First-principles data

PbTiBr6, sheet, +0.8% uniaxial strain along a shortest lattice vector by LDA -> hole mass (harmonic mean over directions) 0.908 m_e, energy relative to the unstrained cell 0.033 meV/atom, uniaxial stress, positive in tension 0.046 N/m
wurtzite aluminium nitride by r²SCAN -> calculated band gap 4.91 eV [lab value: band gap 6.2 eV (adamantine, 300 K)]
Hf4CrN5 [I4/m], -2% biaxial strain in the (001) plane by PBEsol -> calculated band gap 0.00 eV
CoPdOS [R3m], under uniaxial strain of +1.2% in the [0001] direction by PBEsol -> calculated band gap 0.00 eV
Zn2HgSeTe2 [Imm2] by PBEsol -> energy of formation -0.35 eV per atom
GeSi3O8 [C2/m] by GLLB-SC -> hole mass (harmonic mean over directions) 1.319 m_e
ZrLi2SeO6 [R3] by r²SCAN -> volume 9.9 Å³ per atom
double perovskite ScBa2SbO6 by MACE-MPA-0 (machine-learned potential) -> volume 14.3 Å³ per atom
wurtzite cadmium monosulfide [P6_3mc], under uniaxial strain of -2.4% in the [11-20] direction by LDA -> volume 23.8 Å³ per atom [lab value: unstrained CdS (P63mc): volume 25.12 Å³/atom (diffraction)]
PdPtSn8 [C222], +3% uniaxial strain along [100] by PBE -> volume 25.7 Å³ per atom
MgCe [Pm-3m], under uniaxial strain of +2.4% in the [001] direction by PW91 -> volume 27.9 Å³ per atom [lab value: unstrained MgCe (Pm-3m): volume 29.61 Å³/atom (diffraction)]
AlZn [Cmmm] by rev-vdW-DF2 -> calculated band gap 0.00 eV
YGa2AlN4 [Pm], +1.6% biaxial strain in the (001) plane by PET-OMAD-S (machine-learned potential) -> volume 12.8 Å³ per atom
Fe3TiO6 [R3], +2% isotropic strain within the (0001) plane by PBE -> strain normal to the (0001) plane -1.904 %
ordered Ga0.5Al0.5P [P3m1], under uniaxial strain of -1.5% in the [11-20] direction by GFN1-xTB (tight binding) -> volume 21.8 Å³ per atom
MnP-type nickel monogermanide, under uniaxial strain of +1.6% in the [100] direction by r²SCAN -> density of states within about 0.2 eV of the Fermi level 0.255 states/eV per atom
In3GaP2As2 [R3m] by r²SCAN -> shear modulus (Hill average) 34.70 GPa, Young's modulus (Hill average) 88.49 GPa, elastic constant C11 117.7 GPa, elastic constant C12 41.83 GPa, elastic constant C13 35.31 GPa
Ni2Lu3Ge3 [Cmcm] by PBE -> energy of formation -0.82 eV per atom
Mo3Ti3C2N4 [P-3m1], constrained to the Hf3Mo3C2N4 lattice by PBEsol -> density of states within about 0.4 eV of the Fermi level 0.518 states/eV per atom
ordered Ge0.625Si0.375 [Pmm2], under uniaxial strain of -0.75% in the [100] direction by Tersoff (force field) -> volume 21.5 Å³ per atom
Fe2NaO3 [P-3m1], under uniaxial strain of +0.75% in the [1-100] direction by PBE (remark: not the ground state) -> mean transverse strain -0.210 %
WTe2, sheet, +3% biaxial strain in its plane by HSEsol -> calculated smallest direct gap 1.280 eV
aluminium monoxycarbide [P-4m2] by SevenNet-l3i5+D3(BJ) (machine-learned potential) -> energy relative to the R3m order -142.0 meV/atom
Zr3SiO4 [Imm2] by PBEsol -> lattice constant a 2.973 Å, lattice constant b 12.44 Å, lattice constant c 5.376 Å, density 6.111 g/cm³, mean distance to the nearest neighbour 2.218 Å